DFT results

Q: What does r2SCAN give for Sm2Au9In3 (P-4m2)?
A: The volume per atom is 20.2 Å3/atom.

Task: estimate the r2SCAN result for LiLaGeO4 (I-4).
Answer: volume per atom 13.0 Å3/atom

Task: estimate the HSE06 result for ZrSe<sub>2</sub>S (P2<sub>1</sub>/m).
Answer: volume per atom 24.3 Å3/atom

Q: What does r2SCAN give for Mn<sub>5</sub>Cr<sub>3</sub>As<sub>8</sub> (C2/m)?
A: The volume per atom is 17.3 Å3/atom.

Q: What does r2SCAN give for IrNi<sub>2</sub>W (Pmmn)?
A: The volume per atom is 12.7 Å3/atom.

Task: estimate the rev-vdW-DF2 result for sodium trifluorostannate (NaSnF<sub>3</sub>) (R3c).
Answer: volume per atom 16.9 Å3/atom

Q: What does r2SCAN give for Ni<sub>3</sub>Li<sub>4</sub>F<sub>12</sub> (R-3)?
A: The volume per atom is 9.8 Å3/atom.

Q: What does r2SCAN give for barium ditelluride (BaTe<sub>2</sub>) (I4/mcm)?
A: The volume per atom is 39.5 Å3/atom.

Task: estimate the r2SCAN result for Al<sub>2</sub>ZnCa<sub>2</sub>N<sub>4</sub> (P6<sub>3</sub>/mmc).
Answer: volume per atom 12.6 Å3/atom

Q: What does r2SCAN+rVV10 give for RbPt2RhS6 (P-31m)?
A: The volume per atom is 25.2 Å3/atom.

Task: estimate the r2SCAN+D4 result for LiCdBr3 (P3m1).
Answer: volume per atom 28.0 Å3/atom

Task: estimate the r2SCAN+U result for V<sub>4</sub>Mn<sub>3</sub>GdO<sub>12</sub> (Im-3).
Answer: volume per atom 10.3 Å3/atom

Task: estimate the r2SCAN result for Pt<sub>6</sub>CaB<sub>3</sub> (P3m1).
Answer: volume per atom 15.7 Å3/atom

Q: What does r2SCAN give for CrFeMnS<sub>4</sub> (Imma)?
A: The volume per atom is 18.4 Å3/atom.

Q: What does r2SCAN give for BiMnBaF (P4/nmm)?
A: The volume per atom is 25.6 Å3/atom.

Q: What does PBE give for TlNaSe<sub>2</sub> (I-42d) (spin-unpolarized)?
A: The volume per atom is 33.5 Å3/atom.

Q: What does HSE06 give for manganese(II) oxide (MnO) (F-43m)?
A: The volume per atom is 13.1 Å3/atom.
Measurements on MnO (Fm-3m) find a volume of 10.99 Å³/atom (diffraction).

Q: What does r2SCAN+U give for FeCs<sub>3</sub>Br<sub>5</sub> (I4/mcm)?
A: The volume per atom is 40.2 Å3/atom.

Task: estimate the r2SCAN result for OsCoFeGe (F-43m).
Answer: volume per atom 12.7 Å3/atom

Q: What does r2SCAN give for CoSc<sub>2</sub>C<sub>3</sub> (Amm2)?
A: The volume per atom is 10.9 Å3/atom.

Q: What does r2SCAN give for NiScP (P-62m)?
A: The volume per atom is 13.9 Å3/atom.

Task: estimate the PBE result for dichromium nitride (Cr<sub>2</sub>N) (Pnnm).
Answer: volume per atom 9.7 Å3/atom
Experiment gives Cr2N (P-31m) a volume of 9.97 Å³/atom (diffraction).

Q: What does r2SCAN+rVV10 give for Zn<sub>4</sub>Te<sub>3</sub>S (I-42m)?
A: The volume per atom is 25.7 Å3/atom.

Task: estimate the r2SCAN+rVV10 result for YRbS<sub>4</sub> (P4/nbm).
Answer: volume per atom 23.9 Å3/atom